| Compound | Space group | System | Method | Remark | Result | measured |
|---|---|---|---|---|---|---|
| tetragonal Ag2 Al2 La1 | I4/mmm | - | DFT-r2SCAN | - | volume 21 Å³ per atom | - |
| La2ZrTiGe2 | P-4m2 | - | DFT-r2SCAN | - | volume 25 Å³ per atom | - |
| LaCmBr6 | P-6 | - | DFT-HSE06 | - | calculated band gap 4.4 eV | - |
| AgAlGaS3Br | Cm | 1 + 1 superlattice | PET-OMAD-S (machine-learned potential) | - | shear modulus (Hill average) 16.59 GPa; Young's modulus (Hill average) 42.90 GPa; highest zone-centre vibration of the computed cell 454.9 cm⁻¹; Poisson's ratio (Hill average) 0.293; longitudinal speed of sound in a polycrystal 3.808 km/s; transverse speed of sound in a polycrystal 2.062 km/s | - |
| AgInSe2 | R3m | - | DFT-r2SCAN | - | lattice constant a 4.336 Å; lattice constant c 20.86 Å; density 5.582 g/cm³; mean distance to the nearest neighbour 2.582 Å; mean distance from Se to its 4 nearest neighbours 2.648 Å | AgInSe2 (chalcopyrite, I-42d): density = 5.81 g/cm³ (X-ray) |
| Ir2CoNi | I-4m2 | - | RPA@r2SCAN | - | formation energy 0.0 eV per atom | - |
| Y2CdAg | Fm-3m | - | optB88-vdW | doubtful: it includes the strain energy of another functional's geometry | formation energy -0.4 eV per atom | - |
| tetragonal Au1 Ge1 Si1 Ti1 | P4/nmm | - | DFT-r2SCAN | doubtful: two programs disagree under PBEsol | extinction coefficient at 589 nm 3.942 | - |
| rhombohedral Al1 Ga2 Sb1 Se4 Te2 | R3m | superlattice period 1 + 1 | HSE06+D3 | - | calculated band gap 0.5 eV | - |
| trigonal Cu2 Ge1 Zn2 | P-3m1 | - | DFT-r2SCAN | - | volume 14 Å³ per atom | - |
| 2H-niobium(IV) sulfide | - | - | rSCAN | - | density of states within about 0.4 eV of the Fermi level 0.691 states/eV per atom | - |
| orthorhombic As1 Cu3 S2 Se2 | Cmm2 | superlattice period 1 + 1 | DFT-r2SCAN | - | formation energy -0.2 eV per atom | - |
| rhombohedral Cr1 Mo1 O4 | R3m | superlattice period 1 + 1 | DFT (LDA) | doubtful: it includes the strain energy of another functional's geometry | formation energy -2.1 eV per atom | - |
| trigonal Cr1 N4 W1 Zn2 | P3m1 | superlattice period 1 + 1 | DFT (LDA) | - | density of states within about 0.4 eV of the Fermi level 0.143 states/eV per atom | - |
| rhombohedral Ga2 Ge1 Te1 | R-3m | - | GAM | doubtful: it includes the strain energy of another functional's geometry | formation energy 0.2 eV per atom | - |
| tetragonal S1 Se1 Zn2 | I-42d | - | SCAN+rVV10 | doubtful: it includes the strain energy of another functional's geometry | formation energy -0.9 eV per atom | - |
| tetragonal Cr4 In1 | I4/m | - | r2SCAN+rVV10 | not the ground state; doubtful | density of states within about 0.4 eV of the Fermi level 0.742 states/eV per atom | - |
| cubic Ga1 Ir1 Li1 Ni1 | F-43m | - | RPA@r2SCAN | - | formation energy -0.4 eV per atom | - |
| Li2RuIrNi2Ga2 | P-4m2 | 1 + 1 superlattice | RPA@r2SCAN | - | formation energy -0.2 eV per atom | - |
| orthorhombic Ge1 La2 Ni2 Si1 Sn2 | Amm2 | superlattice period 1 + 1 | DFT-PBEsol | - | density of states within about 0.4 eV of the Fermi level 0.410 states/eV per atom | - |
| orthorhombic Al1 Ga1 S2 Te1 | Imm2 | superlattice period 1 + 1 | AM05 | doubtful | hole mass (harmonic mean over directions) 1.771 m_e | - |
| rhombohedral tungsten diboride | R-3m | - | HISS | - | calculated band gap 0.0 eV | WB2 (P63/mmc): band gap = 0 eV (metallic, no gap) |
| tetragonal Mo1 O2 Y2 | I4/mmm | - | DFT-HSE06 | - | largest spin moment on one atom 3.183 μB | - |
| tetragonal Mg2 P2 Sr1 | I4/mmm | - | DFT-PBEsol | - | electron effective mass 0.27 electron masses | - |